Simulation summary

ordered Sc0.5Al0.5N (space group #156); GW (G0W0@PBE); calculated Eg^dir: 4.484 eV
Zn3SeTe2 (space group #21); TPSS; calculated Eg^dir: 0.529 eV
ordered Cd0.5Hg0.5S0.5Se0.5 (space group #160), [0001] axis strained by -1.5%, remaining dimensions unchanged; r2SCAN meta-GGA; calculated Eg^dir: 0.204 eV
Sr2TeO5 (space group C2/c); HSE06@PBE; calculated Eg^dir: 4.346 eV
Ba2HfO4 (barium hafnium oxide) (space group #139), -1% uniaxial strain parallel to [001]; HSE06@PBE; calculated Eg^dir: 5.224 eV
alpha-cristobalite GeO2 (space group P41212); HSEsol; calculated Eg^dir: 4.885 eV; vs experiment: GeO2 (rutile, P42/mnm): band gap = 4.68 eV
ZnS2O5 (space group #60); HSE06 hybrid DFT; calculated Eg^dir: 4.980 eV
ordered ScIn0.5Al0.5O3 (space group #146), lattice parameters set to Sc2GaAlO6 values; LAK; calculated Eg^dir: 5.188 eV
1T-hafnium diselenide, -1% uniaxial strain parallel to [11-20]; PBE+D3(BJ); calculated Eg^dir: 1.225 eV; vs experiment: unstrained HfSe2 (1T, P-3m1): smallest direct gap = 2.02 eV (reflectivity)
tellurium diiodide (space group #136); GLLB-SC; calculated Eg^dir: 1.575 eV
ordered CdS0.6Se0.4 (space group #160), +1% (0001) biaxial strain; optB86b-vdW; calculated Eg^dir: 0.609 eV
ordered W0.5Mo0.5S2 (space group #187); r2SCAN meta-GGA; calculated Eg^dir: 1.599 eV; vs experiment: W0.5Mo0.5S2 (alloy, P63/mmc): smallest direct gap = 1.86 eV (300 K, A exciton transition energy, exciton binding not added)